First-principles data

Formula & Space group & Case & Functional & Remark & Result & experimental value \\
\hline
BaSrO (Ba fraction 0.369) & Fm$\bar{3}$m, #225 & chemically disordered alloy & hybrid DFT (HSE06) & - & calculated band gap including spin-orbit coupling 3.97 eV & - \\
ScNb$_{0.75}$Ta$_{0.25}$O$_4$ & P2/c, #13 & chemically disordered alloy & hybrid DFT (HSE06) & - & calculated band gap including spin-orbit coupling 5.22 eV; calculated smallest direct band-gap energy E$_g$,dir 5.23 eV; calculated band gap bowing parameter 0.54 eV & - \\
Pd5SnSe2 & I4/mmm & - & r2SCAN+rVV10 & - & calculated band gap including spin-orbit coupling 0.00 eV & - \\
Ag0.633Cu0.367GaO2 & R-3m & random alloy & hybrid DFT (HSE06) & - & calculated band gap including spin-orbit coupling 2.07 eV; calculated minimum direct band gap over the sampled k-points 4.30 eV; calculated band gap bowing parameter 0.51 eV & - \\
YScSi2O7 & C2/m & random alloy & hybrid DFT (HSE06) & - & calculated band gap including spin-orbit coupling 6.42 eV; calculated smallest direct band-gap energy E$_g$,dir 6.64 eV; calculated band gap bowing parameter 1.15 eV & - \\
LaLu$_{0.25}$Rh$_{0.75}$O$_3$ & Pnma, #62 & chemically disordered alloy & hybrid DFT (HSE06) & - & calculated band gap including spin-orbit coupling 2.38 eV; calculated band gap bowing parameter 4.24 eV; E$_g$ bowing b including spin-orbit effects 4.02 eV & - \\
(Bi$_{0.375}$Sb$_{0.625}$)$_2$S$_3$ & Pnma, #62 & chemically disordered alloy & hybrid DFT (HSE06) & - & calculated band gap including spin-orbit coupling 1.68 eV; calculated smallest direct band-gap energy E$_g$,dir 1.96 eV; calculated band gap bowing parameter 0.15 eV; E$_g$ bowing b including spin-orbit effects 0.50 eV & - \\
NbV$_{0.75}$P$_{0.25}$O$_5$ & Pnma, #62 & chemically disordered alloy & hybrid DFT (HSE06) & - & calculated band gap including spin-orbit coupling 3.53 eV; calculated smallest direct band-gap energy E$_g$,dir 3.56 eV; calculated band gap bowing parameter -0.78 eV & - \\
InGaSe (In fraction 0.896) & P6$_3$/mmc, #194 & chemically disordered alloy & hybrid DFT (HSE06) & - & calculated band gap including spin-orbit coupling 1.24 eV; calculated band gap bowing parameter 0.18 eV & - \\
Ca$_2$Ga$_{0.714}$Al$_{1.286}$O$_5$ & Ima2, #46 & chemically disordered alloy & hybrid DFT (HSE06) & - & calculated band gap including spin-orbit coupling 4.83 eV; calculated band gap bowing parameter 0.07 eV & - \\
InPSb (Sb fraction 0.511) & F$\bar{4}$3m, #216 & chemically disordered alloy & hybrid DFT (HSE06) & - & calculated band gap including spin-orbit coupling 0.44 eV; calculated band gap bowing parameter 1.22 eV & - \\
MgSeS (S fraction 0.378) & F$\bar{4}$3m, #216 & chemically disordered alloy & hybrid DFT (HSE06) & - & calculated band gap including spin-orbit coupling 3.75 eV; calculated band gap bowing parameter 0.68 eV & - \\
Sb$_2$S$_{1.875}$Se$_{1.125}$ & Pnma, #62 & chemically disordered alloy & hybrid DFT (HSE06) & - & calculated band gap including spin-orbit coupling 1.62 eV; calculated smallest direct band-gap energy E$_g$,dir 1.83 eV; calculated band gap bowing parameter 0.14 eV & - \\
Cu$_2$CdSiSe$_{2.5}$S$_{1.5}$ & Pmn2$_1$, #31 & chemically disordered alloy & hybrid DFT (HSE06) & - & calculated band gap including spin-orbit coupling 1.81 eV; calculated band gap bowing parameter 0.18 eV & - \\
BaSrO (Ba fraction 0.754) & Fm$\bar{3}$m, #225 & chemically disordered alloy & hybrid DFT (HSE06) & - & calculated band gap including spin-orbit coupling 3.52 eV; calculated band gap bowing parameter 0.78 eV & - \\
La0.208Lu1.792O3 & Ia-3 & random alloy & hybrid DFT (HSE06) & - & calculated band gap including spin-orbit coupling 5.03 eV; calculated band gap bowing parameter 1.12 eV; E$_g$ bowing b including spin-orbit effects 1.05 eV & - \\
Cu2ZnSi0.625Ge0.375S4 & Pmn21 & random alloy & hybrid DFT (HSE06) & - & calculated band gap including spin-orbit coupling 2.19 eV; calculated band gap bowing parameter 0.63 eV & - \\
(La$_{0.625}$Lu$_{0.375}$)$_2$O$_3$ & Ia$\bar{3}$, #206 & chemically disordered alloy & hybrid DFT (HSE06) & - & calculated band gap including spin-orbit coupling 4.75 eV & - \\
titanium tantalum oxide TiTa$_2$O$_6$ & P4$_2$/mnm, #136 & - & DFT (r2SCAN) & - & calculated band gap including spin-orbit coupling 0.00 eV & - \\
(Ga$_{0.104}$Al$_{0.896}$)$_2$O$_3$ & C2/m, #12 & chemically disordered alloy & hybrid DFT (HSE06) & - & calculated band gap including spin-orbit coupling 6.19 eV; calculated smallest direct band-gap energy E$_g$,dir 6.46 eV; calculated band gap bowing parameter 1.46 eV & - \\
monoclinic bismuth manganite & C2/c, #15 & - & DFT (r2SCAN) & - & calculated band gap including spin-orbit coupling 0.00 eV & band gap 0.9 eV (monoclinic distorted perovskite, powder, soft X-ray emission and absorption) \\
Y0.5Lu1.5O3 & Ia-3 & random alloy & hybrid DFT (HSE06) & - & calculated band gap including spin-orbit coupling 5.21 eV; calculated band gap bowing parameter 0.13 eV; E$_g$ bowing b including spin-orbit effects 0.33 eV & - \\
Ba$_4$Nb$_{0.75}$Ta$_{1.25}$O$_9$ & P6$_3$/m, #176 & chemically disordered alloy & hybrid DFT (HSE06) & - & calculated band gap including spin-orbit coupling 5.36 eV; calculated band gap bowing parameter 0.36 eV & - \\
B$_{0.625}$Ga$_{0.375}$N & P6$_3$/mmc, #194 & chemically disordered alloy & hybrid DFT (HSE06) & The cell didn't keep the structure that is given, since its atoms moved up to 1.1 Å from their sites, so its values are those of a distorted form & calculated band gap including spin-orbit coupling 4.16 eV & - \\
Sr$_{0.75}$Ca$_{0.25}$Ta$_2$O$_6$ & Pnma, #62 & chemically disordered alloy & hybrid DFT (HSE06) & - & calculated band gap including spin-orbit coupling 4.91 eV; calculated band gap bowing parameter -0.01 eV & - \\
HfSe1.926O0.074 & P-3m1 & random alloy & hybrid DFT (HSE06) & The cell didn't keep the structure that is given, since its atoms moved up to 0.9 Å from their sites, so its values are those of a distorted form & calculated band gap including spin-orbit coupling 1.09 eV; calculated minimum direct band gap over the sampled k-points 2.34 eV & - \\
Cu$_2$SiSe$_{0.75}$S$_{2.25}$ & Cc, #9 & chemically disordered alloy & hybrid DFT (HSE06) & - & calculated band gap including spin-orbit coupling 2.12 eV; calculated band gap bowing parameter 0.34 eV & - \\
Ga0.745Al0.255As & F-43m & random alloy & hybrid DFT (HSE06) & - & calculated band gap including spin-orbit coupling 1.61 eV; calculated band gap bowing parameter 0.19 eV & - \\
GeSnSe (Ge fraction 0.625) & Pnma, #62 & chemically disordered alloy & hybrid DFT (HSE06) & - & calculated band gap including spin-orbit coupling 1.29 eV; calculated smallest direct band-gap energy E$_g$,dir 1.48 eV; calculated band gap bowing parameter 0.17 eV & - \\
GaAlAs (Ga fraction 0.636) & F$\bar{4}$3m, #216 & chemically disordered alloy & hybrid DFT (HSE06) & - & calculated band gap including spin-orbit coupling 1.75 eV; calculated band gap bowing parameter 0.23 eV & - \\
MgSi0.875Ge0.125N2 & Pna21 & random alloy & hybrid DFT (HSE06) & - & calculated band gap including spin-orbit coupling 5.35 eV; calculated smallest direct band-gap energy E$_g$,dir 5.79 eV; calculated band gap bowing parameter 0.36 eV & - \\
Ba$_{0.476}$Pb$_{0.524}$TiO$_3$ & P4mm, #99 & chemically disordered alloy & hybrid DFT (HSE06) & - & calculated band gap including spin-orbit coupling 3.34 eV & - \\